Compound; Space group; Case; Functional; Remark; Result; measured
AgAl3As2Te2; P-4m2; -; r2SCAN meta-GGA; -; "density ρ 4.64 g/cm^3; decomposition energy ΔE_d (compound minus competing phases) 34 meV atom⁻¹; cohesive energy per atom 3.49 eV/atom"; -
Sr3Sn5; Cmcm; He interstitial; r2SCAN meta-GGA; -; "interstitial helium binding energy -1.03 eV; relaxation volume of one He interstitial 12.0 Å3; change in the cell's net magnetic moment due to a single helium interstitial 0.00 μB"; -
PbHoCuSe3; Pnma; -; r2SCAN meta-GGA; -; volume 24.2 Å³ per atom; -
MgIn2GeN4; Pmn21; (010) surface; r2SCAN+rVV10; -; specific surface energy 1.77 J/m²; -
IrSn3S; P4/nmm; -; r2SCAN+rVV10; -; "density ρ 8.63 g/cm^3; decomposition energy ΔE_d (compound minus competing phases) 125 meV atom⁻¹; cohesive energy per atom 4.44 eV/atom; Fermi-level density of states 0.28 per eV per atom"; -
Tl2Cu2SnTe4; Fmm2; -; r2SCAN meta-GGA; -; ΔH_f -0.23 eV/atom; -
Sr2CuFeO6; Fm-3m; -; r2SCAN meta-GGA; -; ΔH_f -1.92 eV/atom; -
Mo3N2; R-3m; -; r2SCAN+rVV10; -; ΔH_f -0.48 eV/atom; -
AgAlTeS; I212121; -; HSE06 hybrid DFT; -; "theoretical E_g (direct) 2.12 eV; theoretical band gap with SOC 1.90 eV"; -
Pr5AgSn3; P63/mcm; -; r2SCAN+rVV10; 4f moments left out; "largest atom-resolved magnetic moment 0.34 μB; μ_0M_s 0.08 T; abs(P(E_F)) 65 %; energy gain of the FM state over the most stable alternative spin configuration 16 meV per magnetic atom"; -
BaAl4Se7; Pmn21; -; r2SCAN meta-GGA; -; "shear elastic modulus 16 GPa; Young modulus 40 GPa"; -
Ag4CdGe2S7; Cc; -; HSE06 with spin-orbit coupling where it matters, averaged at 300 K, over all directions; -; avg. m_h* at the HSE06 level 1.59 m_e; -
TiP2; Pnma; (210) surface; RPBE; -; ΔE_N (RPBE) 0.40 eV; -
Li4Mg; R-3m; -; r2SCAN+rVV10; -; "shear elastic modulus 9 GPa; Young modulus 23 GPa"; Li4Mg (alloy, Im-3m): shear modulus 6.6 GPa (298 K, Hill average of elastic constants measured by nanoindentation), Young's modulus 17.8 GPa (298 K, Hill average of elastic constants measured by nanoindentation)
Ba2Ti3Ta4O18; P21/c; -; HSE06 hybrid DFT; -; theoretical E_g (direct) 4.63 eV; -
Ni4Al3Si; R3; -; r2SCAN meta-GGA; -; bulk elastic modulus 180 GPa; -
Ba2PtSn6; Amm2; -; r2SCAN+rVV10; -; "density ρ 7.13 g/cm^3; decomposition energy ΔE_d (compound minus competing phases) 109 meV atom⁻¹; cohesive energy per atom 4.04 eV/atom; Fermi-level density of states 0.42 per eV per atom"; -
Ni9InSb2; Cmcm; -; r2SCAN meta-GGA; -; volume 12.6 Å³ per atom; -
Zr6Ni2N; C2/m; -; r2SCAN meta-GGA; -; ΔH_f -0.67 eV/atom; -
Zn2GaO2N; Cmc21; -; r2SCAN+rVV10; -; "shear elastic modulus 61 GPa; Young modulus 164 GPa"; -
Fe6CoAl; R3m; -; r2SCAN meta-GGA; -; bulk elastic modulus 174 GPa; -
In24VAs7O56; C2; -; G0W0 with spin-orbit coupling; -; theoretical E_g 2.98 eV; -
alpha-cobalt(II) sulfate; -; -; r2SCAN meta-GGA; -; "density ρ 3.87 g/cm^3; cohesive energy per atom 4.58 eV/atom"; density 3.87 g/cm³ (low-temperature orthorhombic, NiSO4 type, powder, 298 K)
Ru3Os2ZnSi4; P4/mmm; -; r2SCAN meta-GGA; -; bulk elastic modulus 261 GPa; -